First-principles data

AM05 predicts that Bi2WO6 (space group Aea2, orthorhombic) ((100) in-plane biaxial strain of +2%, no out-of-plane cell relaxation) has a theoretical band gap of 2.61 eV.

TPSSh predicts that Al8N4AsP3 (space group Cm, monoclinic) (uniaxial strain ε = +0.75% along [010]) has a theoretical band gap of 0.66 eV.

HSE06 hybrid DFT gives Ag4Cd2Si2SeSTe6 (space group P1, triclinic) a theoretical band gap of 1.05 eV.

PBEsol+DMFT gives Ti3RuCoCu (space group I4/mmm, tetragonal) ((001)-plane biaxial strain: +1.5%) a theoretical band gap of 0.00 eV.

r2SCAN meta-GGA gives Ni2AuZn (space group I4/mmm) (-1.5% biaxial strain in the (001) plane) a theoretical band gap of 0.00 eV.

r2SCANh predicts that Cu2ZnSnS4 (space group I-4, tetragonal) has a theoretical band gap of 1.25 eV.

HSE06 hybrid DFT gives MgTa2S4 (space group Imm2, orthorhombic) (under an applied pressure of 4 GPa) a theoretical band gap of 0.64 eV.

r2SCAN+D3(BJ) gives Cd3Zn3TeS3Se2 (space group Cm, monoclinic) a theoretical band gap of 1.23 eV.

rMGGAC gives SbGaO2Se (space group P4mm, tetragonal) ((001)-plane biaxial strain: -1.5%) a theoretical band gap of 1.62 eV.

GW (G0W0 from HSE06) gives CuGaP2Se6 (space group P-31c, trigonal) (lattice fixed to that of AgGaP2Se6) a theoretical band gap of 1.30 eV.

DFT (PBEsol) predicts that FePdTi2 (space group P4/mmm, tetragonal) has a theoretical band gap of 0.00 eV.

r2SCAN meta-GGA predicts that Ag2ZnSnS3Te (space group Cm) (Cm order with 50% unlike pairs) has a theoretical band gap of 0.00 eV.

DFT-LDA gives Ca8Ir (space group Fm-3m) a theoretical band gap of 0.00 eV.

PBEsol+DMFT gives D019 Fe3Ga (space group P63/mmc, hexagonal) (uniaxial strain ε = -1% along [0001]) a theoretical band gap of 0.00 eV.

HISS predicts that Y3PdIn5 (space group P-62m, hexagonal) (+1.5% axial strain along [1-100] at fixed cross-section) has a theoretical band gap of 0.00 eV.

In the lab, ZnTe (F-43m) shows a band gap of 2.26 eV (bulk). HSE06 hybrid DFT gives ZnTe (space group R3m, rhombohedral) a theoretical band gap of 2.18 eV.

PBEsol+DMFT predicts that TaNi2Al5 (space group I4/mmm, tetragonal) has a theoretical band gap of 0.00 eV.

DFT-LDA gives ReWZr2S8 (space group P3m1, trigonal) a theoretical band gap of 0.00 eV.

DFT-LDA predicts that Ga2Al4P5As (space group Cm, monoclinic) ((001)-plane biaxial strain: +3%) has a theoretical band gap of 1.15 eV.

HSE06+D3 gives C2F3N (space group Cmc21, orthorhombic) (under an applied pressure of 3 GPa) a theoretical band gap of 8.71 eV.

HSE06+D3(BJ) predicts that V2MoTe6 (space group C2/m) (+1.5% uniaxial strain along [100], other dimensions held) has a theoretical band gap of 0.00 eV.

r2SCAN meta-GGA gives W3Ti2Si2C7 (space group R3m, rhombohedral) a theoretical band gap of 0.00 eV.

HSE06 hybrid DFT predicts that SrRuTeO6 (space group P312, trigonal) ((0001)-plane biaxial strain: -1.5%) has a theoretical band gap of 1.87 eV.

HSE06 hybrid DFT gives Rb2MgMnF6 (space group P4/mmm, tetragonal) ((001) in-plane biaxial strain of +1.5%, no out-of-plane cell relaxation) (remark: not the ground state) a theoretical band gap of 5.10 eV.

DFT (PBEsol) gives Li9BiSb2 (space group Immm, orthorhombic) ((001)-plane biaxial strain: -0.75%) a theoretical band gap of 0.55 eV.

TPSS predicts that VMo3 (space group Fm-3m, cubic) (under an applied pressure of 7.5 GPa) has a theoretical band gap of 0.00 eV.

M06-SX predicts that ZrNbSi2Sb2 (space group P4mm) has a theoretical band gap of 0.00 eV.

HSE06 hybrid DFT predicts that half-Heusler YNiSb ((001)-plane biaxial strain: -0.8%) has a theoretical band gap of 0.45 eV.

rSCAN gives HfTe2 (space group P63mc, hexagonal) a theoretical band gap of 0.00 eV.

Experimentally, ZnSnO3 (R-3) has an optical gap of 3.7 eV (at an unstated temperature, by optical absorption). M06-2X predicts that ZnSnO3 (space group I4/mcm, tetragonal) has a theoretical band gap of 5.50 eV.

DD-RSH-CAM predicts that orthorhombic ZnSiN2 (space group Pna21) (+3.6% shear strain between [100] and [010]) has a theoretical band gap of 5.48 eV.

HISS gives Au3Pd7 (space group C2/m, monoclinic) a theoretical band gap of 0.00 eV.